{"compound": "LiMg2", "space_group": "P-3m1", "method": "PBE+D3(BJ)", "electronic density of states near the Fermi level (within about 0.2 eV) [states/eV per atom]": 0.434}
{"compound": "V3S4", "space_group": "C2/m", "system": "no spin", "method": "DFT-PBEsol", "remark": "doubtful: it includes the strain energy of another functional's geometry", "total energy referenced to the ferromagnetically initialised calculation [meV per V atom]": 21.71}
{"compound": "Ga2AlB2N5", "space_group": "Imm2", "system": "-1.2% biaxial strain in the (001) plane", "method": "HSE06@PBE", "theoretical minimum vertical band gap [eV]": 4.263}
{"compound": "FePtPdNi", "space_group": "Pmmm", "system": "-2.4% biaxial strain in the (010) plane", "method": "SevenNet-0 (machine-learned potential)", "E_strain [meV per atom]": 6.729, "mean in-plane normal stress in the tension-positive convention [GPa]": -3.474}
{"compound": "18R-ZnS", "space_group": "R3m", "system": "-1% uniaxial strain along [0001]", "method": "PET-MAD-S 1.6 (machine-learned potential)", "E_strain [meV per atom]": 0.720, "uniaxial stress (tension positive) [GPa]": -1.189}
{"compound": "Zn3Te2S", "space_group": "Cmc2_1", "method": "DFT (r2SCAN)", "orientationally averaged effective hole mass (harmonic average) [m₀]": 0.391}
{"compound": "Cd4SSe2Te", "space_group": "Cm", "method": "PET-OMAD-S (machine-learned potential)", "E_f [eV per atom]": -0.5}
{"compound": "InGaN2", "space_group": "P3m1", "system": "-2% biaxial strain in the (0001) plane", "method": "PBE+D3(BJ)", "theoretical minimum vertical band gap [eV]": 0.325, "experimental value": "In0.5Ga0.5N (alloy, wurtzite, P63mc): band gap 1.75 eV (film, 295 K, optical absorption)"}
{"compound": "ZB gallium arsenide", "system": "at 4 GPa", "method": "DFT-PBE", "remark": "doubtful", "mean atomic volume [Å3/atom]": 23, "experimental value": "GaAs (F-43m) at ambient pressure: volume 22.59 Å³/atom (diffraction)"}
{"compound": "GaAlAs2", "space_group": "P-4m2", "method": "PET-OMAD-S+D3(BJ) (machine-learned potential)", "mean atomic volume [Å3/atom]": 22}
{"compound": "MnBi2Te4", "space_group": "R-3m", "method": "rev-vdW-DF2", "a-axis lattice constant [Å]": 4.318, "lattice parameter c [Å]": 41.03, "mass density [g/cm^3]": 7.394, "mean nearest-neighbour (NN) spacing [Å]": 2.996, "experimental value": "a = 4.334, c = 40.931 Å (room-temperature powder XRD)"}
{"compound": "AuBiCl4", "space_group": "C2/m", "method": "PET-OMat-S+D3(BJ) (machine-learned potential)", "frequency of the lowest Γ-point optical mode (negative values denote imaginary frequencies) [cm^-1]": -142.8}